CsBeF3 (Pnma): calculated and measured properties

Volume: calculated: hybrid DFT (HSE06) 19.14 Å³/atom; DFT (r2SCAN) 18.26 Å³/atom; r²SCAN+rVV10 17.49 Å³/atom; DFT-PBE 19.65 Å³/atom; r²SCAN0 18.1 Å³/atom; HSE06+D3 17.89 Å³/atom | expt.: 18.54 Å³/atom (diffraction)